Simulation summary

tetragonal CrB was studied in MACE-MPA-0 (machine-learned potential), where its volume equals 8.2 Å³/atom. As measured, CrB (Cmcm) has a volume of 8.55 Å³/atom (diffraction). monoclinic ZrGeSi4N8 (space group Pm) was studied in DFT-r2SCAN, where its calculated band gap equals 2.92 eV. A (0001)-oriented surface of hcp Ag (space group P63/mmc) (7.1-Å-thick slab) was studied in DFT-PBEsol, where its calculated band gap equals 0.00 eV. Measurements on bulk Ag (Fm-3m) find a band gap of 0 eV (a metal, no gap). Within AM05, tetragonal Fe2P (space group P4/nmm) is found to have a density of states within about 0.4 eV of the Fermi level of 0.997 states/eV per atom, a spin polarisation near the Fermi level of -52.54 % and a largest spin moment on one atom of 1.758 μB. Measurements on Fe2P (P-62m) find an ordered moment of 1.7 μB (single crystal, for Fe, 77 K, polarized neutron diffraction at liquid-nitrogen temperature). Within HSE03, a (0001)-oriented surface of trigonal Te (13.9-Å-thick slab) is found to have a calculated band gap of 0.00 eV. In the lab, bulk Te (P3221) shows a band gap of 0.32 eV. Within PBE0@PBE, orthorhombic ZrO2 (space group Pnma) is found to have a calculated band gap of 6.92 eV. Experiment gives ZrO2 (phase not stated) a band gap of 5.8 eV (gate oxide). Within PET-MAD-S 1.6+D3(BJ) (machine-learned potential), monoclinic In5GaSe6 (space group Cm) (remark: without LO-TO splitting) is found to have a highest zone-center phonon of 259 cm-1. Zr substituting for Ta in Hf2TaNbN4 (space group P3m1) (1 in 4) was studied in DFT-PBE, where its substitution energy equals -1.27 eV. Within DFT-PBEsol, a (11-20)-oriented surface of trigonal ordered Hg0.25Zn0.75S (space group P3m1) (7.7-Å-thick slab) is found to have a surface energy of 0.33 J/m2. A (11-20)-oriented surface of wurtzite AlSb (space group P63mc) (10.9-Å-thick slab) was studied in rSCAN, where its surface energy equals 0.58 J/m2. tetragonal Zr2N (space group P42/mnm) was studied in DFT-PBE, where its density of states within about 0.4 eV of the Fermi level equals 0.510 states/eV per atom. A (001) slab of TiRuGe (film thickness ~12 Å, plane indexed on the ordered lattice) was studied in DFT-PBE, where its calculated band gap equals 0.00 eV. Within PBE+D3(BJ), a Si-on-P substitution (Si_P) in hexagonal Li3P (1-in-6 replacement) (remark: doubtful) is found to have a calculated widest gap near the Fermi level of 0.334 eV. Neutral Al on the P site (Al_P) (3-fold site) in trigonal Al5BN4P2 (space group P3m1) (36-site supercell) was studied in DFT (LDA), where its density of states within about 0.4 eV of the Fermi level equals 0.126 states/eV per atom. A neutral vacancy on the Zn sublattice (V_Zn) (site 1 of 3) in trigonal ordered Cd0.25Zn0.75S (space group P3m1) (32-site supercell) was studied in DFT-PBE, where its mean outward shift of the defect site's first shell of neighbours equals -0.028 Å and its largest shift of a host atom equals 0.200 Å. Within DFT-PBE, tetragonal Ca2CrMoO8 (space group I-4m2) (remark: doubtful) is found to have an electron effective mass of 1.92 m_e. Within DFT-PBEsol, a neutral vacancy on the N sublattice (V_N) (site 1 of 4) in monoclinic GeSi2N4 (space group P21/m) (28-site supercell) is found to have a calculated widest gap near the Fermi level of 1.218 eV and a calculated gap between filled and empty levels of 0.000 eV. Within HSE06@PBE, the (100) surface of InGaAlN3 (space group P21) (14.7 Å film) is found to have an electron affinity of 3.76 eV. marcasite-type FeP2 (space group Pnnm) was studied in DFT (LDA), where its calculated widest gap near the Fermi level equals 0.351 eV and its calculated gap between filled and empty levels equals 0.351 eV. Experimentally, it has a band gap of 0.37 eV. CdCl2-type CdBr2 was studied in PET-MAD-S 1.6+D3(BJ) (machine-learned potential), where its highest zone-centre vibration of the computed cell equals 162.5 cm⁻¹. A neutral vacancy on the Sn sublattice (V_Sn) in monoclinic Sn2GeSiO8 (space group P2/m) (48-site supercell) was studied in HSEsol (remark: doubtful), where its net spin moment of the cell equals 4 μB. scheelite-type BaWO4 was studied in optB86b-vdW, where its calculated band gap equals 4.69 eV. A Te-on-Sb substitution (Te_Sb) in monoclinic Ga4Al2As5Sb (space group Pm) (1-in-4 replacement) was studied in DFT (LDA) (remark: doubtful: it includes the strain energy of another functional's geometry), where its substitution energy equals -0.18 eV. A (010)-oriented surface of orthorhombic ordered NbAs0.5P0.5 (space group Imm2) (3.4-Å-thick slab) was studied in DFT-PBE, where its mean distance to the nearest neighbour equals 2.451 Å, its distance between the film's outermost nuclei equals 4.818 Å and its shortest distance between two atoms equals 2.412 Å. Within DFT-PBEsol, a neutral vacancy on the Pb sublattice (V_Pb) in tetragonal Y2Pd2Pb (space group P4/mbm) (30-atom supercell, referenced to the pure elements) is found to have a formation energy of 2.36 eV. Within SevenNet-l3i5 (machine-learned potential), a neutral vacancy on the Ba sublattice (V_Ba) in monoclinic BaS2 (space group C2/c) (24-atom cell, Ba-rich growth conditions) is found to have a formation energy of 4.80 eV. An ultrathin sheet of orthorhombic GaSBr (space group Pmmn) (1-layer-thick film) was studied in rev-vdW-DF2, where its mean distance to the nearest neighbour equals 2.464 Å, its height between the outermost atoms equals 5.610 Å, its lattice constant a equals 3.548 Å and its lattice constant b equals 5.031 Å. Within DFT-PBE, a neutral vacancy on the P sublattice (V_P) (site 1 of 2) in monoclinic SrZrNi4P4 (space group C2/m) (30-atom supercell, referenced to the pure elements) (remark: doubtful: it includes the strain energy of another functional's geometry) is found to have a formation energy of 2.09 eV. Within DFT-PBE, a (100)-oriented surface of monoclinic CoFe (space group C2/m) (4.2-Å-thick slab) is found to have a magnetic moment of 2.34 μB/atom. Within HSE06@PBE, a (001)-oriented surface of low cristobalite (SiO2) (5.3-Å-thick slab) is found to have a calculated smallest direct gap of 5.241 eV. When bulk SiO2 (P42/mnm) is measured, the optical gap is 8.75 eV (single crystal, 290 K, optical absorption threshold). Within MACE-MPA-0 (machine-learned potential), a neutral native O interstitial (O_i) in cubic BaSrNb2O6 (space group Fm-3m) (30-atom supercell, referenced to the pure elements) is found to have a formation energy of -1.93 eV. Within DFT-HSE06, a (110)-oriented surface of zincblende CdS (space group F-43m) (8.3-Å-thick slab) is found to have a calculated smallest direct gap of 2.736 eV. When bulk CdS (sphalerite, F-43m) is measured, the band gap is 2.42 eV (298 K).